DFT results

beta-Li$_3$TaO$_4$ by Boltzmann equation in r2SCAN → ratio of coherence conductivity κ$_c$ to total lattice thermal conductivity κ$_L$ at room temperature (BTE with the r2SCAN functional) 22.99 %, highest-to-lowest directional ratio of lattice thermal conductivity κ$_l$ at room temperature obtained by solving the BTE with r2SCAN force constants 1.07, lattice thermal conductivity along the least conductive direction at room temperature (BTE, r2SCAN) 2.84 W/m-K, average phonon broadening relative to mode frequency at room temperature from the BTE with the r2SCAN functional 4.32 %, average lattice thermal conductivity at room temperature (r2SCAN) 2.92 W/m-K
Ca$_2$TiO$_4$ [P4$_1$22, tetragonal] by Boltzmann equation in r2SCAN → ratio of coherence conductivity κ$_c$ to total lattice thermal conductivity κ$_L$ at room temperature (BTE with the r2SCAN functional) 14.50 %, lattice thermal conductivity anisotropy κ$_{max}$/κ$_{min}$ at room temperature (r2SCAN) 1.03, lattice thermal conductivity along the least conductive direction at room temperature (r2SCAN) 5.41 W/m-K, mean relative phonon linewidth at room temperature (r2SCAN) 2.8 %, κ$_l$,avg (300 K, phonon BTE, r2SCAN) 5.47 W/m-K
α-quartz-type GaAsO$_4$ [P3$_1$21, trigonal] by Boltzmann equation in r2SCAN → ratio of coherence conductivity κ$_c$ to total lattice thermal conductivity κ$_L$ at room temperature (BTE with the r2SCAN functional) 8.14 %, highest-to-lowest directional ratio of lattice thermal conductivity κ$_l$ at room temperature obtained by solving the BTE with r2SCAN force constants 1.80, lattice thermal conductivity along the least conductive direction at room temperature (BTE, r2SCAN) 3.32 W/m-K, mean relative phonon linewidth at room temperature (r2SCAN) 2.2 %, average lattice thermal conductivity at room temperature (r2SCAN) 4.2 W/m-K
tetragonal TlSe [I4/mcm] by Boltzmann equation in r2SCAN+rVV10 → ratio of coherence conductivity κ$_c$ to total lattice thermal conductivity κ$_L$ at room temperature (BTE with the r2SCAN functional) 13.71 %, highest-to-lowest directional ratio of lattice thermal conductivity κ$_l$ at room temperature obtained by solving the BTE with r2SCAN force constants 2.58, lattice thermal conductivity along the least conductive direction at room temperature (BTE, r2SCAN) 0.37 W/m-K, average phonon broadening relative to mode frequency at room temperature from the BTE with the r2SCAN functional 6.99 %, average lattice thermal conductivity at room temperature (r2SCAN+rVV10) 0.56 W/m-K; vs observed: thermal conductivity = 0.5 W/(m K) (300 K)
Mg$_2$In$_2$Te$_5$ [P$\bar{3}$m1, trigonal] by Boltzmann equation in r2SCAN+rVV10 → ratio of coherence conductivity κ$_c$ to total lattice thermal conductivity κ$_L$ at room temperature (BTE with the r2SCAN functional) 6.54 %, highest-to-lowest directional ratio of lattice thermal conductivity κ$_l$ at room temperature obtained by solving the BTE with r2SCAN force constants 3.53, lattice thermal conductivity along the least conductive direction at room temperature (BTE, r2SCAN) 0.62 W/m-K, average phonon broadening relative to mode frequency at room temperature from the BTE with the r2SCAN functional 5.20 %, ⟨κ$_{latt}$⟩ at room temperature (r2SCAN, plus dispersion for layers and chains) 1.67 W/m-K
double perovskite Ca$_3$TeO$_6$ by Boltzmann equation in r2SCAN → ratio of coherence conductivity κ$_c$ to total lattice thermal conductivity κ$_L$ at room temperature (BTE with the r2SCAN functional) 16.21 %, highest-to-lowest directional ratio of lattice thermal conductivity κ$_l$ at room temperature obtained by solving the BTE with r2SCAN force constants 1.13, lattice thermal conductivity along the least conductive direction at room temperature (BTE, r2SCAN) 3.03 W/m-K, mean relative phonon linewidth at room temperature (r2SCAN) 2.8 %, κ$_l$,avg (300 K, phonon BTE, r2SCAN) 3.29 W/m-K
Cu$_2$InBSe$_4$ [I$\bar{4}$, tetragonal] by Boltzmann equation in r2SCAN → ratio of coherence conductivity κ$_c$ to total lattice thermal conductivity κ$_L$ at room temperature (BTE with the r2SCAN functional) 4.15 %, highest-to-lowest directional ratio of lattice thermal conductivity κ$_l$ at room temperature obtained by solving the BTE with r2SCAN force constants 1.03, lattice thermal conductivity along the least conductive direction at room temperature (BTE, r2SCAN) 3.23 W/m-K, average phonon broadening relative to mode frequency at room temperature from the BTE with the r2SCAN functional 3.09 %, κ$_l$,avg (300 K, phonon BTE, r2SCAN) 3.30 W/m-K
Cu2CdGeTe2S2 [C2] by Boltzmann equation in r2SCAN+rVV10 → ratio of coherence conductivity κ$_c$ to total lattice thermal conductivity κ$_L$ at room temperature (BTE with the r2SCAN functional) 2.00 %, highest-to-lowest directional ratio of lattice thermal conductivity κ$_l$ at room temperature obtained by solving the BTE with r2SCAN force constants 1.13, lattice thermal conductivity along the least conductive direction at room temperature (BTE, r2SCAN) 3.51 W/m-K, average phonon broadening relative to mode frequency at room temperature from the BTE with the r2SCAN functional 2.10 %, κ$_l$,avg (300 K, phonon BTE, r2SCAN) 3.79 W/m-K
gahnite (ZnAl$_2$O$_4$) by Boltzmann equation in r2SCAN → ratio of coherence conductivity κ$_c$ to total lattice thermal conductivity κ$_L$ at room temperature (BTE with the r2SCAN functional) 3.32 %, highest-to-lowest directional ratio of lattice thermal conductivity κ$_l$ at room temperature obtained by solving the BTE with r2SCAN force constants 1.00, lattice thermal conductivity along the least conductive direction at room temperature (BTE, r2SCAN) 29.18 W/m-K, average phonon broadening relative to mode frequency at room temperature from the BTE with the r2SCAN functional 0.80 %, average lattice thermal conductivity at room temperature (r2SCAN) 29.2 W/m-K; vs observed: thermal conductivity = 27.3 W/(m K) (ceramic, 97.0% dense, xenon flash)
ordered Mg$_{0.5}$Cd$_{0.5}$Te$_{0.5}$S$_{0.5}$ [P3m1, trigonal] by Boltzmann equation in r2SCAN+rVV10 → ratio of coherence conductivity κ$_c$ to total lattice thermal conductivity κ$_L$ at room temperature (BTE with the r2SCAN functional) 1.04 %, highest-to-lowest directional ratio of lattice thermal conductivity κ$_l$ at room temperature obtained by solving the BTE with r2SCAN force constants 1.60, lattice thermal conductivity along the least conductive direction at room temperature (BTE, r2SCAN) 4.95 W/m-K, average phonon broadening relative to mode frequency at room temperature from the BTE with the r2SCAN functional 1.42 %, κ$_l$,avg (300 K, phonon BTE, r2SCAN) 6.94 W/m-K
BeZnSi$_2$P$_4$ [I$\bar{4}$, tetragonal] by Boltzmann equation in r2SCAN → ratio of coherence conductivity κ$_c$ to total lattice thermal conductivity κ$_L$ at room temperature (BTE with the r2SCAN functional) 0.17 %, highest-to-lowest directional ratio of lattice thermal conductivity κ$_l$ at room temperature obtained by solving the BTE with r2SCAN force constants 1.08, lattice thermal conductivity along the least conductive direction at room temperature (BTE, r2SCAN) 37.48 W/m-K, average phonon broadening relative to mode frequency at room temperature from the BTE with the r2SCAN functional 0.37 %, κ$_l$,avg (300 K, phonon BTE, r2SCAN) 39.41 W/m-K, mean phonon thermal conductivity κ$_{ph}$ at room temperature and 20 nm grain size calculated with the r2SCAN functional 4.93 W/m-K
Sc$_6$NpO$_{12}$ [R$\bar{3}$, rhombohedral] by Boltzmann equation in r2SCAN → ratio of coherence conductivity κ$_c$ to total lattice thermal conductivity κ$_L$ at room temperature (BTE with the r2SCAN functional) 11.44 %, average phonon broadening relative to mode frequency at room temperature from the BTE with the r2SCAN functional 2.13 %